URhSn (P-62m): theory against experiment

Lattice constant c. In the lab it is 3.993 Å (Fe2P type, X-ray diffraction), 3.996 Å (Fe2P type, powder, X-ray diffraction) and 3.983 Å (85 K, neutron powder diffraction). Calculations give 4.038 Å with PBEsol.

Lattice constant a. Experiment gives 7.365 Å (Fe2P type, X-ray diffraction), 7.375 Å (Fe2P type, powder, X-ray diffraction) and 7.358 Å (85 K, neutron powder diffraction). Calculations give 7.213 Å with PBEsol.